Simulation summary

Mn₃Ge (Pm3̄m, No. 221) (spins up-up-down) was studied in r2SCAN (remark: doubtful), where its atomic volume equals 13.2 Å³ per atom.

InAlPSb (R3m) was studied in PET-OMat-S (machine-learned potential), where its atomic volume equals 27.9 Å³ per atom.

NiSb₄Te₇ (P3̄m1, No. 164) (at 2 GPa) was studied in r2SCAN+rVV10, where its atomic volume equals 28.4 Å³ per atom.

Within PET-MAD-S 1.6 (machine-learned potential), Ni₃Sn (P6₃/mmc, No. 194) (+2% uniaxial strain along [11-20]) is found to have an atomic volume of 12.6 Å³ per atom. Experimentally, unstrained Ni3Sn (P63/mmc) has a volume of 12.89 Å³/atom (diffraction).

CrPd₅Te (P4/mmm, No. 123) (at 16 GPa) was studied in MACE-MPA-0 (machine-learned potential), where its atomic volume equals 15.6 Å³ per atom.

Within LDA, ScMnPt₂ (P4/mmm, No. 123) is found to have an atomic volume of 14.9 Å³ per atom.

Within WC, La2PdZnO6 (R-3) is found to have an atomic volume of 12.3 Å³ per atom.

Ti₃Rh₂Cu₂Al (Pmm2, No. 25) (+2.4% biaxial strain in the (001) plane) was studied in MACE-MPA-0 (machine-learned potential), where its atomic volume equals 14.9 Å³ per atom.

Within r2SCAN, Ti₂W₅ (C2/m, No. 12) is found to have an atomic volume of 16.0 Å³ per atom.

Within LDA, ScGe₂SbTe₅ (P3m1, No. 156) (at 1 GPa) is found to have an atomic volume of 27.6 Å³ per atom.

Within r2SCAN, Zr₃Hf₂TiGe₂P (Amm2, No. 38) (Amm2 order with 67% unlike pairs) is found to have an atomic volume of 18.6 Å³ per atom.

Within PET-MAD-S 1.6 (machine-learned potential), Pb₃SSe₂ (P3̄m1, No. 164) (-1.5% biaxial strain in the (0001) plane) is found to have an atomic volume of 28.3 Å³ per atom.

Within PBEsol, FeBi₂PbO₆ (R3, No. 146) is found to have an atomic volume of 14.1 Å³ per atom.

Cd₄Zn₂S₃Te₃ (Cm, No. 8) (+0.5% biaxial strain in the (001) plane) was studied in PBEsol, where its atomic volume equals 27.0 Å³ per atom.

ZrTi₂N₃ (I4/mmm, No. 139) (-0.75% uniaxial strain along [110]) was studied in PET-OMAD-S (machine-learned potential), where its atomic volume equals 10.2 Å³ per atom.

Within HSE06+D3, LiH₃N₃C₃Se₃Cl (R3m, No. 160) is found to have an atomic volume of 18.1 Å³ per atom.

Cd3MgS3Se (Amm2) was studied in PBEsol, where its atomic volume equals 25.1 Å³ per atom.

CrRhPd₆ (P4/mmm, No. 123) was studied in r2SCAN (remark: doubtful), where its atomic volume equals 14.7 Å³ per atom.

Within PBEsol, Li₃TaO₄ (Pmma, No. 51) is found to have an atomic volume of 10.1 Å³ per atom. In experiments on Li3TaO4 (C2/c), the volume is 9.43 Å³/atom (293 K, diffraction).

ReMoPAs₃ (Cm, No. 8) was studied in HSE06, where its atomic volume equals 15.8 Å³ per atom.

ordered Ta₀.₅Nb₀.₅W₀.₅Mo₀.₅ (P4̄3m, No. 215) was studied in PET-OMat-S (machine-learned potential), where its atomic volume equals 17.0 Å³ per atom.

K₂Cu₂TiSe₄ (C222, No. 21) was studied in HSE06, where its atomic volume equals 25.0 Å³ per atom.

Ba₅SnS₆ (C2/m, No. 12) (-3% biaxial strain in the (100) plane) was studied in HSE06, where its atomic volume equals 30.5 Å³ per atom.

Within HSE06, body-centered cubic Ag (at 2 GPa) is found to have an atomic volume of 17.6 Å³ per atom. Experiment gives Ag (Fm-3m) at ambient pressure a volume of 17.05 Å³/atom (293 K, diffraction).

Within HSE06, brownmillerite Sr₂In₂O₅ (Ima2, No. 46) (-1.5% uniaxial strain along [010]) is found to have an atomic volume of 15.6 Å³ per atom. As measured, unstrained Sr2In2O5 (Ima2) has a volume of 15.46 Å³/atom (diffraction).

Within PET-OMAD-S (machine-learned potential), Zr₄NbC₃N₂ (R3̄m, No. 166) is found to have an atomic volume of 12.0 Å³ per atom.

Within r2SCAN+D3(BJ)-ATM, MgPd₆In (P4/mmm, No. 123) is found to have an atomic volume of 15.4 Å³ per atom.

Within PET-OMAD-S (machine-learned potential), HgGa₄As₄S (R3m, No. 160) is found to have an atomic volume of 23.2 Å³ per atom.

Within PBEsol, ScInGa₂O₆ (Imm2, No. 44) is found to have an atomic volume of 11.3 Å³ per atom.

SmAg₂Ge₂ (I4/mmm, No. 139) (+1% biaxial strain in the (001) plane) was studied in MACE-MPA-0 (machine-learned potential), where its atomic volume equals 20.6 Å³ per atom.

Within PET-OMat-S (machine-learned potential), Ti₂NbCu₁₂ (I4/m, No. 87) (at 5 GPa) is found to have an atomic volume of 12.4 Å³ per atom.

Within r2SCAN, Cd₇S₂Se₂Te₃ (R3m, No. 160) is found to have an atomic volume of 30.5 Å³ per atom.